Simulation summary

germanium carbide (P-6m2) by HSE06@PBE → calculated lowest direct band-gap energy E_dir 2.247 eV
zircon (ZrSiO4), (110) surface, film 7.0 angstroms in thickness by r2SCAN → calculated lowest direct band-gap energy E_dir 4.740 eV
ZnGeBr6 (R3) by revPBE+D3 → calculated lowest direct band-gap energy E_dir 1.425 eV
rock-salt RbH (Fm-3m), (110) surface, 12.6 Å film by HSE06@PBE → calculated lowest direct band-gap energy E_dir 3.547 eV [expt.: bulk RbH (Fm-3m): band gap = 4.91 eV (powder, optical transmission)]